First-principles data

TaNb2C3 (space group No. 12), C2/m configuration, 50% heteroatomic pairs | PBEsol | mean atomic volume 11.0 Å³/atom
Ga8NAs4Sb3 (space group No. 156) | LDA | mean atomic volume 22.8 Å³/atom
CaSnF6 (space group No. 148) | PBE | mean atomic volume 18.5 Å³/atom
CuAu-ordered copper indium selenide, +2% axial strain in the [001] direction | optB88-vdW | mean atomic volume 26.3 Å³/atom; vs experiment: unstrained CuInSe2 (I-42d): volume 24.30 Å³/atom (293 K, diffraction)
MgCd4ZnS6 (space group No. 156) | PBEsol | mean atomic volume 23.5 Å³/atom
W4Nb3 (space group No. 12) | MACE-MPA-0 (machine-learned potential) | mean atomic volume 16.9 Å³/atom
Zn4S2SeTe (space group No. 156) | r²SCAN | mean atomic volume 22.5 Å³/atom
In3NAs2 (space group No. 44) | WC | mean atomic volume 23.7 Å³/atom
Bi2TeI (space group No. 166), (0001) in-plane biaxial strain of -1.5% | PBE+D3(BJ) | mean atomic volume 36.2 Å³/atom
WSe3 (tungsten triselenide) (space group No. 113) | rev-vdW-DF2 (remark: doubtful) | mean atomic volume 35.8 Å³/atom
Ni (space group Fm-3m) | optB86b-vdW | mean atomic volume 10.6 Å³/atom; vs experiment: volume 10.94 Å³/atom (293 K, diffraction)
Ga5Al2NAs6 (space group No. 8) | PBEsol | mean atomic volume 20.9 Å³/atom
RuCoSnAl (space group P4mm), +1% biaxial strain in the (001) plane | PBEsol | mean atomic volume 14.1 Å³/atom
matlockite-type BaFCl (space group P4/nmm) | PBEsol | mean atomic volume 22.8 Å³/atom; vs experiment: volume 23.25 Å³/atom (diffraction)
BAs (space group P63/mmc) | rev-vdW-DF2 | mean atomic volume 18.4 Å³/atom; vs experiment: BAs (F-43m): volume 13.63 Å³/atom (diffraction)
Al4AsP3 (space group No. 215) | PBEsol | mean atomic volume 21.0 Å³/atom
SnSiC2 (space group No. 115) | r2SCAN+SOC | mean atomic volume 13.0 Å³/atom
rhombohedral barium titanium oxide (space group No. 160), -1% axial strain in the [0001] direction | rigid-ion Morse (force field) (remark: doubtful) | mean atomic volume 12.7 Å³/atom; vs experiment: unstrained BaTiO3 (R3m): volume 12.84 Å³/atom (diffraction)
In3Ga2AlN6 (space group No. 156) | PBEsol | mean atomic volume 13.2 Å³/atom
SrAgPO4 (space group Cmcm) | PBEsol | mean atomic volume 13.9 Å³/atom
MgAu4Sn (space group No. 216) | PBE | mean atomic volume 20.4 Å³/atom
GaAl5N6 (space group No. 157), (11-20) in-plane biaxial strain of +1% | SevenNet-l3i5 (machine-learned potential) | mean atomic volume 10.9 Å³/atom
TiTa2Nb2Ru5 (space group No. 123) | r²SCAN | mean atomic volume 15.6 Å³/atom
Sr3HfSnO7 (space group I4mm), +0.75% biaxial strain in the (001) plane | PBEsol | mean atomic volume 14.5 Å³/atom